DFT results

crystal  space group  case  method  remark  result  experiment
Mo4SSeTe6  No. 6  uniaxial strain ε = -0.5% along [010]  GLLB-SC  -  calculated lowest direct band-gap energy E_dir 0.846 eV  -
PbFCl-type BaFI  -  -  GGA-PBE  -  static dielectric constant 10.4  static permittivity = 8.8
Nb3Hf3C4  No. 156  under 5 GPa  r²SCAN  -  DOS within ~0.2 eV of EF 0.427 states/eV per atom  -
ZnTiCTe  R3m  -  GGA-PBE  without LO-TO splitting  highest Γ-point phonon frequency 755 cm-1  -
GeSiO4  No. 65  biaxial ε∥ = +0.5%, (100) plane  GW (G0W0@PBEsol)  -  calculated band-gap energy 4.91 eV  -
TaZrC2  No. 25  biaxial ε∥ = -1.5%, (001) plane  GGA-PBEsol  -  DOS within ~0.4 eV of EF 0.272 states/eV per atom; average of the two in-plane principal stresses (tension taken as positive) -9.759 GPa  -
Ga3P2As  No. 156  (0001) in-plane biaxial strain of +1.6%, no out-of-plane cell relaxation  GLLB-SC  -  hole effective mass (harmonic mean over directions) 0.188 mₑ  -
MoNbS4  No. 164  biaxial ε∥ = -0.8%, (0001) plane  r²SCAN+rVV10  doubtful: the average over energy may be far from the value at the Fermi level itself, and can even change the other way  DOS within ~0.4 eV of EF 0.336 states/eV per atom  -
As2O5  Fdd2  on the lattice of P2O5  HSE06@PBE  -  calculated band-gap energy 3.88 eV  -
Ga3As2Sb  No. 119  -  GGA-PBEsol  doubtful  atomic volume 24.8 Å3/atom  -
NbRuSr2O6  No. 12  -  GGA-PBE  -  DOS within ~0.2 eV of EF 0.315 states/eV per atom; spin polarisation in the vicinity of the Fermi level -82.25 %; max. atomic spin moment ms 0.796 Bohr magnetons  -
Zn4CdCuO6  No. 8  -  r²SCAN  -  net spin moment 0.08 μB per atom  -
Sn3Ni3Ti2Hf  No. 44  uniaxial strain ε = +0.8% along [001]  SevenNet-0+D3(BJ) (machine-learned potential)  -  atomic volume 17.6 Å3/atom  -
Al3NAs2  No. 156  -  PET-OMAD-S+D3(BJ) (machine-learned potential)  -  atomic volume 17.8 Å3/atom  -
cubic perovskite CsCdF3  Pm-3m  -  GGA-PBE  -  atomic volume 19.0 Å3/atom  -
Cd2HgS3  I-4m2  +2% biaxial strain in the (001) plane, other dimensions held  PET-OMat-S+D3(BJ) (machine-learned potential)  -  strain energy per atom 7.392 meV atom⁻¹; average of the two in-plane principal stresses (tension taken as positive) 2.214 GPa  -